Simulation summary

According to SevenNet-l3i5+D3(BJ) (machine-learned potential), rock-salt ZnO [Fm-3m] (-1% uniaxial strain along [110]) (remark: without LO-TO splitting) has a highest zone-center phonon frequency of 235 cm⁻¹. Experiment gives ZnO (P63mc) a highest zone-centre phonon of 552 cm⁻¹ (the silent B1 mode, at 10 K, by inelastic neutron scattering, on a single crystal). According to DFT (LDA), CdSSeZn [P3m1, #156] (uniaxially strained by -3.6% along [0001]) has a volume of 23 Å³ per atom. According to rev-vdW-DF2, Ge2NF [Aem2] (at 1.5 GPa) has a volume of 14 Å³ per atom. At the PET-MAD-S 1.6 (machine-learned potential) level, As₂BePb [R3m, #160] shows a lowest optical phonon at the zone centre (negative if imaginary) of 49.36 cm⁻¹.